Computed values

crystal; space group; system; expt.; method; remark; result
shandite-type Ni₃S₂Sn₂; R3̄m; S-site Se, 1 out of 8; -; LDA; doubtful: it includes the strain energy of another functional's geometry; substitution energy 0.96 eV
α-quartz GeO₂; P3₂21; -; band gap 6.6 eV (hexagonal, quartz type); r2SCAN0; -; computed energy band gap 6.27 eV
CaF₄Pb(010) surface; P2₁/m; 5.6 Å thick film; -; HSE06@PBE; -; ionization energy 7.38 eV
CdHgSe₃Zn(112̄0) surface; P3m1; 10.5 Å thick film; -; r2SCAN; -; conduction band minimum below the vacuum level 4.42 eV
In2GaAsSb2; Imm2; -; -; PBE; -; "lattice parameter a 4.474 angstrom; b-axis lattice constant 13.46 angstrom; c lattice constant 6.315 angstrom; density 5.396 g/cc; average nearest-neighbor distance 2.653 angstrom; shortest nearest-neighbor distance 2.601 angstrom"
Ga₄In₂PSb₅; Pm; neutral Sb on the In site (next to 1 P and 3 Sb), simulation box of 24 atoms; -; PBE; -; "average nearest-neighbor outward relaxation at the defect site 0.102 angstrom; maximum atomic displacement in the host lattice 0.379 angstrom"
Br₂GeI₂Sn; P2/m; -; -; rVV10; -; computed energy band gap 1.51 eV
zinc-blende CdS; F-43m; -; volume 24.81 Å³/atom (diffraction); PBEsol; -; cell volume per atom 24.7 A^3/atom
Ge₃Sn; P6₃mc; neutral Ge vacancy (next to 3 Ge and 1 Sn), Sn-rich environment, 32 atoms per supercell; -; r2SCAN; doubtful: it includes the strain energy of another functional's geometry; E_form 2.17 eV
beta-Ge₂Mo; I4/mmm; Mo-site Re, 1 out of 9; -; PBE; -; average DOS within approximately ±0.4 eV of the Fermi level 0.263 states/eV per atom
orthorhombic PdS2; Pbca; -; volume 18.99 Å³/atom (diffraction); rev-vdW-DF2; -; cell volume per atom 19.1 A^3/atom
BiSbSe₂Te; R3m; 2D sheet, thickness of 2 layers; -; HSE06@PBE; -; ionization energy 5.65 eV
BeS₃Zn₂; P3m1; -; -; r2SCAN; -; ΔEf -1.02 eV atom⁻¹
gamma-Ge3N4; Fd-3m; neutral Ge vacancy (6-fold site), 28-atom cell; -; PBEsol; doubtful; "total spin moment per cell 0.174 μ_B; largest local spin magnetic moment μ_spin 0.044 μ_B"
AlAs₃In₄P₂(100) surface; C2; 9.4 Å thick film; -; SCAN; -; conduction band minimum below the vacuum level 3.50 eV
SnSiGe2; P3m1; P substituting for Ge (site 5 of 6), 16.7% P; -; PBEsol; -; computed E_LUMO − E_HOMO 0.000 eV
ScAlN2; P3m1; (11-20) surface, 6.7 Å film; -; r2SCAN; -; computed energy band gap 2.62 eV
CoRh; P6̄m2; at a (0001) biaxial strain of +2%; -; PBE; -; "average DOS within approximately ±0.4 eV of the Fermi level 1.233 states/eV per atom; spin polarization near EF -11.02 %; largest local spin magnetic moment μ_spin 1.895 μ_B"
F₃Y; Pm3̄m; Y-site Mn, 1 out of 8; -; PBE; -; substitution energy 7.39 eV
Si(110) surface; -; H-passivated thin film, t = 17.4 Å; -; SCAN; -; conduction band minimum below the vacuum level 3.73 eV
Br₆MgPb₂; P3̄1m; -; -; PBE0; -; computed energy band gap 3.80 eV
Ga₂In₂PSb₃; R3m; -; -; PET-OMat-S (machine-learned potential); -; second-order elastic constant C44 20.76 GPa
brookite O₂Ti; -; -; volume 10.72 Å³/atom (diffraction); SevenNet-0 (machine-learned potential); -; cell volume per atom 11.1 A^3/atom
beta-O₇V₂Zn₂(110) surface; C2/m; 10.1 Å thick film; -; PET-MAD-S 1.6 (machine-learned potential); -; surface formation energy 0.48 J/m²
Si₂Sn; P3m1; Sn-site Sb (site 1 of 2), 25% Sb substitution; -; PBEsol; -; "lattice parameter a 4.116 angstrom; c lattice constant 10.05 angstrom; avg. dopant–NN distance (4 neighbors) 2.591 angstrom; volume change per atom 0.169 %"
Ag2Cu2Al; I4mm; -; -; PET-OMAD-S (machine-learned potential); without LO-TO splitting; highest-frequency Γ mode without LO–TO splitting 279 cm-1
Bi₂MgO₆Ti; R3̄; -; -; PBEsol; -; ΔEf -2.11 eV atom⁻¹
beta-Mn2V2O7; C2/m; -; band gap 1.75 eV (beta, monoclinic thortveitite-like, powder, UV-vis diffuse reflectance); HSE03; -; computed energy band gap 1.13 eV
Cl₆K₅Rb(010) surface; C2/m; 13.4 Å thick film; -; PBE; -; ionization energy 5.83 eV
BiSbSTe2; R3m; sheet, 1 layer; -; HSE06@PBE; doubtful; conduction band minimum below the vacuum level 4.05 eV
Al₂SSe; R3m; 2D sheet, thickness of 2 layers; -; r2SCAN+D4; -; computed minimum vertical band gap 2.894 eV
CoPd₂RuSi₈; P2/m; neutral Si on the Pd site (site 1 of 2), simulation box of 24 atoms; -; r2SCAN; -; average DOS within approximately ±0.4 eV of the Fermi level 0.288 states/eV per atom